(111)-oriented V<sub>3</sub>AlH surface (#221) | r2SCAN+rVV10 | surface energy γ 2.5 J/m²
Ti<sub>4</sub>VSn<sub>3</sub> (#162) | r2SCAN | magnetic moment per atom 0.1 μ_B/atom
HfIr<sub>3</sub>B<sub>4</sub> (#176) | r2SCAN | magnetic moment per atom 0.0 μ_B/atom
K2NiF4-type C2S | r2SCAN | theoretical density 3.86 g cm⁻³ | E<sub>hull</sub> (compound itself excluded from the hull) 153 meV atom⁻¹ | energy of cohesion 6.06 eV per atom [experiment: Ca2SiO4 (α'): density = 3.31 g/cm³]
SrThPt<sub>2</sub> (#59) | r2SCAN+rVV10 | ΔH<sub>f</sub> -1.1 eV per atom
Ba<sub>2</sub>LuCu<sub>3</sub>O<sub>6</sub> (#123) | r2SCAN | theoretical density 7.01 g cm⁻³ | E<sub>hull</sub> (compound itself excluded from the hull) 1 meV atom⁻¹ | energy of cohesion 5.21 eV per atom
CaCrSi<sub>4</sub>O<sub>10</sub> (#130) | r2SCAN+U | volume 13 Å³ per atom [experiment: volume = 12.86 Å³/atom (diffraction)]
Ba3TiTe5 (Imm2), (110) surface | r2SCAN+rVV10 | surface energy γ 0.6 J/m²
PrZrN<sub>2</sub> (#166) | r2SCAN | theoretical density 7.51 g cm⁻³ | E<sub>hull</sub> (compound itself excluded from the hull) -12 meV atom⁻¹ | density of states at the Fermi level 0.25 per eV per atom
Y<sub>3</sub>GaPI (#156) | r2SCAN | volume 27 Å³ per atom
ReAlSi (#63) | LDA | calculated minimum direct band gap 0.84 eV
CdTe grown at 650 °C (anion share 1) with Li at a doping level of 10^16.9 cm⁻³ | VASP (PBEsol with hybrid band edges) | common logarithm of the number of holes per cubic centimeter 16.74 | acceptor ionisation energy 0.0498 eV | log10 of the compensating charge density in cm⁻³ 16.09 | dopant supersaturation -0.659 eV
Pt4BiP6 (C2/c), (001) surface | RPBE | C adsorption energy (RPBE) 3.19 eV | RPBE adsorption energy of CH<sub>3</sub> -0.21 eV | DFT-RPBE adsorption energy of atomic carbon minus that of CH<sub>3</sub> 3.40 eV
(10-12)-oriented TmCuPb surface (#186) | r2SCAN | non-dissociative CH<sub>4</sub> adsorption energy with the r2SCAN functional -0.24 eV
Sr<sub>4</sub>AsCl<sub>5</sub> (#71) | r2SCAN+rVV10 | volume 30 Å³ per atom
ZrPt<sub>6</sub>Sn (#225) | r2SCAN | ΔH<sub>f</sub> -0.7 eV per atom
CaHf<sub>4</sub>C<sub>3</sub>Bi<sub>2</sub> (#164) | r2SCAN+rVV10 | theoretical density 11.34 g cm⁻³ | energy of cohesion 6.52 eV per atom | density of states at the Fermi level 0.326 per eV per atom
(110)-oriented ZrW surface (#221) | PBE | work function Φ 4.1 eV
PrMg (#221) | r2SCAN | ΔH<sub>f</sub> -0.1 eV per atom [experiment: formation enthalpy = -34.3 kJ/mol]
BaZr(BO3)2 (R-3) | DD-r2SCANH with spin-orbit coupling | lowest direct band-to-band transition energy minus band gap in DD-r2SCANH 0.00 eV
Li<sub>2</sub>BaTiS<sub>4</sub> (#121) | r2SCAN+rVV10 | calculated bandgap energy 2.4 eV
triclinic rubidium niobate | r2SCAN+rVV10 | ΔH<sub>f</sub> -2.7 eV per atom
LiBaN (P63/mmc), (10-11) surface, another cut | PBE (remark: perhaps lowered by a distortion) | surface energy γ 0.1 J/m²
GdNiAs (#187) | r2SCAN | ΔH<sub>f</sub> -1.1 eV per atom